In the lab, K2IrCl6 (Fm-3m) shows an ordered moment of 0.8 μB (for Ir). Calculations on K₂IrCl₆ (space group Fm-3m) with r2SCAN+rVV10 yield an Ir atomic magnetic moment μ(Ir) of 0.51 μB and a Cl atomic magnetic moment μ(Cl) of 0.05 μB. With r2SCAN+rVV10, we obtain for C₄₀H₂₈MnN₂O₆ (space group P-1) a Mn atomic magnetic moment μ(Mn) of 4.16 μB.